Simulation summary

compound  symmetry  case  theory  remark  bulk modulus [GPa]  experimental value
CsHg  #2  -  DFT-PBEsol  -  7  -
Al₄As₂GaSb₃  #119  -  DFT-PBEsol  -  59  -
CdPbSTe  #160  -  MACE-MPA-0 (machine-learned potential)  -  46  -
ordered Ta₀.₅Nb₀.₅Al₃  #65  -  PET-OMAD-S (machine-learned potential)  -  121  -
Pt₂TiY  #123  -  DFT-r2SCAN  -  148  -
Be₂S₂SeZn  #21  -  PET-OMAD-S (machine-learned potential)  -  90  -
F₆PdTl₂  #164  -  DFT-PBEsol  -  30  -
Al₂EuPt  #160  -  MACE-MPA-0 (machine-learned potential)  -  68  -
KOP₂RbSc₂  #107  -  SevenNet-l3i5 (machine-learned potential)  -  27  -
SSe₂Te₃Zn₆  #6  -  PET-OMat-S (machine-learned potential)  -  49  -
CsIrS₂  #194  -  HISS  -  82  -
F₆LiRbZr  #149  -  PET-MAD-S 1.6 (machine-learned potential)  -  28  -
Al₄Ir₄Mn₂Nb₄NiPt  #121  -  MACE-MPA-0 (machine-learned potential)  -  221  -
GaMg₂N₄Sb  #26  -  PET-MAD-S 1.6 (machine-learned potential)  -  132  -
BRh₃Ta  #221  keeping the HfRh₃B lattice  DFT-r2SCAN  -  242  -
cubic antiperovskite Ca₃GeO  -  -  DFT-r2SCAN  -  65  -
1T-Te₂Ti  #164  -  vdW-DF3-opt1  -  38  bulk modulus 28.6 GPa (1T, CdI2-type trigonal, powder, high-pressure synchrotron XRD)
Fe₃Mn₂Pd₃  #166  -  PET-OMat-S (machine-learned potential)  not the ground state  120  -
CdKSnTe₄Tl  #23  -  DFT-PBEsol  -  23  -
CuIr₈  #139  -  DFT-PBEsol  -  351  -
I₂Pb  #62  -  DFT-PBEsol  -  10  I2Pb (P-3m1): bulk modulus 15.3 GPa
Fe₄Ga₃Ge  #123  -  PET-OMat-S (machine-learned potential)  -  170  -
Nb₄Ni₃  #191  -  PET-OMat-S (machine-learned potential)  -  182  -
CoGeTi  #194  -  DFT-HSE06  -  189  -
SnGe5N8  F-43m  on the lattice of SnSi5N8  DFT-PBEsol  -  411  -
ScBiS3  R3c  -  PET-OMAD-S (machine-learned potential)  -  64  -
IrPb  #63  -  DFT-HSE06  -  151  -
CuNaS  #63  -  MACE-MPA-0 (machine-learned potential)  -  39  -
LaY3Zn3Ga  R-3m  R-3m order with 50% unlike pairs  SevenNet-0 (machine-learned potential)  -  58  -
Bi₂GeLa₆  #38  -  SevenNet-0 (machine-learned potential)  doubtful  46  -
Cu₂HfTe₃  #44  -  PET-OMat-S (machine-learned potential)  doubtful: the cell is unstable against strain in DFT  49  -
C₂Ge₂TiW₃  #156  -  DFT-PBEsol  -  227  -